Calculated properties

* AlNi$_2$Sb (Pmn2$_1$): DFT-LDA average DOS within approximately ±0.2 eV of the Fermi level 0.370 states/eV per atom
* NiHfSi$_2$ (Pmn2$_1$), +1.5% biaxial strain in (001), no Poisson relaxation: DFT (PBEsol) average DOS within approximately ±0.2 eV of the Fermi level 0.301 states/eV per atom, strain energy 7.469 meV atom⁻¹, average in-plane stress (tensile positive) 5.657 GPa
* MnNi3 (P4/mmm): PW91 average DOS within approximately ±0.2 eV of the Fermi level 1.267 states/eV per atom, ⟨v$_F$⟩ 1.900 10⁵ m/s, spin polarisation in the vicinity of the Fermi level 39.92 %, largest local spin magnetic moment μ$_{spin}$ 2.756 Bohr magnetons; vs lab value: MnNi3 (alloy, Pm-3m): ordered moment = 3.2 μB (for Mn, Neutron diffraction)
* AuTh (Cmcm), +1.5% equibiaxial strain in (001): r2SCAN+SOC average DOS within approximately ±0.2 eV of the Fermi level 1.027 states/eV per atom, ⟨v$_F$⟩ 3.231 10⁵ m/s
* CoRh (R$\bar{3}$m), uniaxial strain ε = +2% along [11$\bar{2}$0]: vdW-DF-cx average DOS within approximately ±0.2 eV of the Fermi level 1.559 states/eV per atom, ⟨v$_F$⟩ 3.396 10⁵ m/s, spin polarisation in the vicinity of the Fermi level -26.22 %, largest local spin magnetic moment μ$_{spin}$ 1.817 Bohr magnetons
* HfPtP2Cl2 (P2/m): RPBE average DOS within approximately ±0.2 eV of the Fermi level 0.262 states/eV per atom
* beta-Sn: DFT-LDA average DOS within approximately ±0.2 eV of the Fermi level 0.458 states/eV per atom, ⟨v$_F$⟩ 13.16 10⁵ m/s, ħω_p (directional average) 9.294 eV, Drude plasma frequency for light polarized in the basal plane 9.605 eV, unscreened plasma frequency along c 8.639 eV, bulk resistivity × MFP, directional mean 8.125 10⁻¹⁶ Ω m²
* As$_2$RuFeO$_6$ (R3m): vdW-DF-C09 average DOS within approximately ±0.2 eV of the Fermi level 0.634 states/eV per atom, spin polarisation in the vicinity of the Fermi level -18.62 %, largest local spin magnetic moment μ$_{spin}$ 3.660 Bohr magnetons
* Ni$_3$PtSiGe$_3$ (Pm), -2.4% biaxial strain in (001), no Poisson relaxation: DFT (PBE) average DOS within approximately ±0.2 eV of the Fermi level 0.310 states/eV per atom
* Pt3NiGeSi3 (Pm), -1% uniaxial strain along [100]: RPBE average DOS within approximately ±0.2 eV of the Fermi level 0.281 states/eV per atom
* ordered Ta$_{0.6}$Nb$_{0.4}$C (C2/m), -1.2% equibiaxial strain in (010): DFT (PBEsol) average DOS within approximately ±0.2 eV of the Fermi level 0.322 states/eV per atom, strain energy 7.343 meV atom⁻¹, average in-plane stress (tensile positive) -8.554 GPa
* Ag5CuSn2 (Pmm2), +1.5% uniaxial strain along [100]: DFT (PBE) average DOS within approximately ±0.2 eV of the Fermi level 0.294 states/eV per atom, strain energy 0.764 meV atom⁻¹, longitudinal stress in uniaxial tension (+) or compression (−) 0.841 GPa
* GaGe (I$\bar{4}$m2), constrained to the SnGe lattice: PBEsol+SOC average DOS within approximately ±0.2 eV of the Fermi level 0.589 states/eV per atom
* Ti$_2$RuBiO$_6$ (R3), at p = 5 GPa: RPBE average DOS within approximately ±0.2 eV of the Fermi level 0.304 states/eV per atom
* CoSb2 (Pnnm): DFT-LDA average DOS within approximately ±0.2 eV of the Fermi level 0.318 states/eV per atom
* Ag$_2$CoRu (Fm$\bar{3}$m): WC average DOS within approximately ±0.2 eV of the Fermi level 1.173 states/eV per atom, ⟨v$_F$⟩ 2.717 10⁵ m/s, spin polarisation in the vicinity of the Fermi level -69.65 %, largest local spin magnetic moment μ$_{spin}$ 1.918 Bohr magnetons
* Al (Im$\bar{3}$m), at p = 2 GPa: DFT (PBE) average DOS within approximately ±0.2 eV of the Fermi level 0.414 states/eV per atom, ⟨v$_F$⟩ 16.36 10⁵ m/s, c$_{11}$ 53.32 GPa, c$_{12}$ 89.96 GPa, c$_{44}$ 45.57 GPa
* CuAgS$_2$ (P2$_1$/c), -2.4% equibiaxial strain in (001): PBE+D3 average DOS within approximately ±0.2 eV of the Fermi level 0.397 states/eV per atom
* Ni2InSb (P21), at 3 GPa: r2SCAN meta-GGA average DOS within approximately ±0.2 eV of the Fermi level 0.412 states/eV per atom
* ReMoSe$_4$, freestanding sheet, constrained to the MoReS$_4$ lattice: DFT (PBE) average DOS within approximately ±0.2 eV of the Fermi level 0.384 states/eV per atom
* C15 Ir$_2$Zr: DFT (PBEsol) average DOS within approximately ±0.2 eV of the Fermi level 0.933 states/eV per atom
* ReSnS$_2$Se$_2$ (P3m1): rev-vdW-DF2 average DOS within approximately ±0.2 eV of the Fermi level 0.532 states/eV per atom
* Co$_2$LaCeSi$_2$ (P4mm), -1% equibiaxial strain in (001): DFT (PBE) average DOS within approximately ±0.2 eV of the Fermi level 1.432 states/eV per atom, spin polarisation in the vicinity of the Fermi level 78.71 %, largest local spin magnetic moment μ$_{spin}$ 0.432 Bohr magnetons
* Ni$_2$KSe$_2$ (I4/mmm), +1% equibiaxial strain in (001): AM05 average DOS within approximately ±0.2 eV of the Fermi level 1.101 states/eV per atom, strain energy 0.798 meV atom⁻¹, average in-plane stress (tensile positive) 0.640 GPa